Calculated properties

Task: estimate the PBE result for LaLuO2S (P3m1) (+1.5% (0001) biaxial strain) (remark: doubtful).
Answer: cell length c 7.904 Å and shortest O nearest-neighbour distance 1.962 Å

Task: estimate the PBEsol result for Ba2RuPbO6 (P4/mmm) (+2.4% uniaxial strain along [100]).
Answer: cell length c 8.371 Å, ρ_calc 7.601 g/cm³, mean nearest-neighbour (NN) spacing 2.195 Å, shortest Ba nearest-neighbour distance 2.864 Å, longest center-to-vertex distance in the Ba coordination polyhedron 3.074 Å and mean transverse normal strain -0.569 %

Q: What does PBE give for ScAlN2 (P4/mmm) (+1.5% (100) biaxial strain)?
A: The cell length c is 4.413 Å, the ρ_calc is 3.977 g/cm³, the mean nearest-neighbour (NN) spacing is 2.175 Å, the shortest Al nearest-neighbour distance is 2.175 Å, the longest center-to-vertex distance in the Al coordination polyhedron is 2.207 Å and the strain perpendicular to the (100) plane is -0.546 %.

Task: estimate the PBE result for MgZn7O8 (R3m) (-1.5% (10-10) biaxial strain).
Answer: cell length c 63.06 Å, ρ_calc 5.194 g/cm³, mean nearest-neighbour (NN) spacing 1.991 Å, shortest Mg nearest-neighbour distance 1.978 Å, longest center-to-vertex distance in the Mg coordination polyhedron 1.984 Å and strain perpendicular to the (10-10) plane 1.571 %

Measurements on unstrained La2O3 (P-3m1) find a density of 6.51 g/cm³ (approximate). Measurements on unstrained La2O3 (hexagonal, P-3m1) find a = 3.94, c = 6.13 Å.
Q: What does PBEsol give for hexagonal lanthanum oxide (+1.5% (10-10) biaxial strain)?
A: The cell length c is 6.127 Å, the ρ_calc is 6.698 g/cm³, the mean nearest-neighbour (NN) spacing is 2.406 Å, the shortest La nearest-neighbour distance is 2.348 Å, the longest center-to-vertex distance in the La coordination polyhedron is 2.753 Å and the strain perpendicular to the (10-10) plane is -1.616 %.

As measured, unstrained Te (A8, P3121) has a density of 6.2 g/cm³ (293 K). As measured, unstrained Te (trigonal chain structure, P3121) has a = 4.451, c = 5.926 Å (x-ray diffraction).
Q: What does PBE+D3(BJ) give for t-tellurium (+1.5% (10-10) biaxial strain)?
A: The cell length c is 6.065 Å, the ρ_calc is 6.529 g/cm³, the mean nearest-neighbour (NN) spacing is 2.918 Å, the shortest Te nearest-neighbour distance is 2.918 Å, the longest center-to-vertex distance in the Te coordination polyhedron is 2.924 Å and the strain perpendicular to the (10-10) plane is -1.672 %.

Task: estimate the PBE+D3(BJ) result for MgSnO2 (P4mm) (remark: doubtful).
Answer: cell length c 4.577 Å

Task: estimate the PBEsol result for SnGe3 (R3m) (+2% (11-20) biaxial strain).
Answer: cell length c 20.90 Å, ρ_calc 5.272 g/cm³, mean nearest-neighbour (NN) spacing 2.534 Å, shortest Sn nearest-neighbour distance 2.613 Å, longest center-to-vertex distance in the Sn coordination polyhedron 2.686 Å and strain perpendicular to the (11-20) plane -1.129 %

Task: estimate the PBEsol result for TaRhCo2 (P4/mmm) (-0.75% (100) biaxial strain).
Answer: cell length c 3.618 Å, ρ_calc 13.45 g/cm³, mean nearest-neighbour (NN) spacing 2.579 Å, shortest Ta nearest-neighbour distance 2.579 Å, longest center-to-vertex distance in the Ta coordination polyhedron 2.619 Å and strain perpendicular to the (100) plane 0.727 %

Task: estimate the PBE result for RuCo2NiSi8 (R3m) (-1% axial strain in the [1-100] direction).
Answer: cell length c 38.69 Å, ρ_calc 5.166 g/cm³, mean nearest-neighbour (NN) spacing 2.313 Å, shortest Ni nearest-neighbour distance 2.333 Å, longest center-to-vertex distance in the Ni coordination polyhedron 2.379 Å and mean transverse normal strain 0.381 %

Q: What does PBEsol give for HfTa2C3 (I4/mmm) (+1.6% uniaxial strain along [100])?
A: The cell length c is 13.43 Å, the ρ_calc is 13.97 g/cm³, the mean nearest-neighbour (NN) spacing is 2.226 Å, the shortest Hf nearest-neighbour distance is 2.258 Å, the longest center-to-vertex distance in the Hf coordination polyhedron is 2.267 Å and the mean transverse normal strain is -0.392 %.

Q: What does r²SCAN give for HfTiS4 (I-4m2) (+1% (100) biaxial strain)?
A: The cell length c is 10.86 Å, the ρ_calc is 4.423 g/cm³, the mean nearest-neighbour (NN) spacing is 2.437 Å, the shortest S nearest-neighbour distance is 2.389 Å, the longest center-to-vertex distance in the S coordination polyhedron is 2.521 Å and the strain perpendicular to the (100) plane is -0.438 %.

Q: What does PBEsol give for NaLiNb2O6 (R3) (-2% (11-20) biaxial strain)?
A: The cell length c is 13.54 Å, the ρ_calc is 4.675 g/cm³, the mean nearest-neighbour (NN) spacing is 1.945 Å, the shortest Nb nearest-neighbour distance is 1.868 Å, the longest center-to-vertex distance in the Nb coordination polyhedron is 2.141 Å and the strain perpendicular to the (11-20) plane is 1.395 %.

Task: estimate the PBEsol result for Al2NP (R-3m) (+1.5% axial strain in the [1-100] direction).
Answer: cell length c 16.57 Å, ρ_calc 3.465 g/cm³, mean nearest-neighbour (NN) spacing 2.197 Å, shortest N nearest-neighbour distance 2.122 Å, longest center-to-vertex distance in the N coordination polyhedron 2.221 Å and mean transverse normal strain -0.608 %

Q: What does r²SCAN give for Pb2HfTiO6 (I4mm) (+1% biaxial strain in the (100) plane)?
A: The cell length c is 8.316 Å, the ρ_calc is 9.097 g/cm³, the mean nearest-neighbour (NN) spacing is 2.061 Å, the shortest Hf nearest-neighbour distance is 1.943 Å, the longest center-to-vertex distance in the Hf coordination polyhedron is 2.332 Å and the strain perpendicular to the (100) plane is -0.664 %.

As measured, FeF3 (R-3c) has c = 13.336 Å (295 K, time-of-flight neutron powder diffraction) and a density of 3.52 g/cm³ (D0_12).
Q: What does PBE give for rhombohedral iron(III) fluoride (R-3c)?
A: The cell length c is 13.48 Å, the ρ_calc is 3.280 g/cm³, the mean nearest-neighbour (NN) spacing is 1.946 Å, the shortest Fe nearest-neighbour distance is 1.946 Å and the longest center-to-vertex distance in the Fe coordination polyhedron is 1.946 Å.

Task: estimate the PBEsol result for CuC6 (P6/mmm) (remark: doubtful).
Answer: cell length c 3.727 Å

Q: What does PBEsol give for Ge3C (P3m1) (+1.2% (10-10) biaxial strain)?
A: The cell length c is 12.21 Å, the ρ_calc is 5.537 g/cm³, the mean nearest-neighbour (NN) spacing is 2.146 Å, the shortest C nearest-neighbour distance is 1.995 Å, the longest center-to-vertex distance in the C coordination polyhedron is 2.178 Å and the strain perpendicular to the (10-10) plane is -0.814 %.

Task: estimate the rev-vdW-DF2 result for Mo4SSeTe6 (P3m1) (+1% biaxial strain in the (10-10) plane).
Answer: cell length c 27.72 Å, ρ_calc 7.245 g/cm³, mean nearest-neighbour (NN) spacing 2.650 Å, shortest Mo nearest-neighbour distance 2.463 Å, longest center-to-vertex distance in the Mo coordination polyhedron 2.740 Å and strain perpendicular to the (10-10) plane -0.319 %

Q: What does rev-vdW-DF2 give for LiSbO2 (P4mm) (+1.6% axial strain in the [110] direction) (remark: doubtful)?
A: The cell length c is 3.970 Å.

Q: What does PBEsol give for Ni4AgCuSn2 (P4/mmm) (-0.5% axial strain in the [100] direction)?
A: The cell length c is 6.354 Å, the ρ_calc is 9.918 g/cm³, the mean nearest-neighbour (NN) spacing is 2.574 Å, the shortest Ag nearest-neighbour distance is 2.654 Å, the longest center-to-vertex distance in the Ag coordination polyhedron is 3.177 Å and the mean transverse normal strain is 0.236 %.

Experiment gives unstrained Si3N4 (α, P31c) a density of 3.2 g/cm³ (ceramic, hot pressed). Experiment gives unstrained Si3N4 (α, hexagonal, P31c) c = 5.6 Å.
Q: What does PBE give for alpha-silicon nitride (+2.4% (10-10) biaxial strain)?
A: The cell length c is 5.796 Å, the ρ_calc is 3.019 g/cm³, the mean nearest-neighbour (NN) spacing is 1.754 Å, the shortest N nearest-neighbour distance is 1.743 Å, the longest center-to-vertex distance in the N coordination polyhedron is 1.786 Å and the strain perpendicular to the (10-10) plane is -1.521 %.

When unstrained CrSb (NiAs type, P63/mmc) is measured, a = 4.13, c = 5.45 Å. When unstrained CrSb (hexagonal, P63/mmc) is measured, the density is 7.11 g/cm³ (298 K).
Task: estimate the PBE result for NiAs-type chromium antimonide (+1% axial strain in the [11-20] direction).
Answer: cell length c 5.868 Å, ρ_calc 6.979 g/cm³, mean nearest-neighbour (NN) spacing 2.749 Å, shortest Cr nearest-neighbour distance 2.749 Å, longest center-to-vertex distance in the Cr coordination polyhedron 2.934 Å and mean transverse normal strain -0.311 %

Q: What does PBEsol give for CeLaSb2Te2 (P4mm) (-1.5% axial strain in the [100] direction)?
A: The cell length c is 9.279 Å, the ρ_calc is 7.452 g/cm³, the mean nearest-neighbour (NN) spacing is 3.141 Å, the shortest Ce nearest-neighbour distance is 3.166 Å, the longest center-to-vertex distance in the Ce coordination polyhedron is 3.310 Å and the mean transverse normal strain is 0.498 %.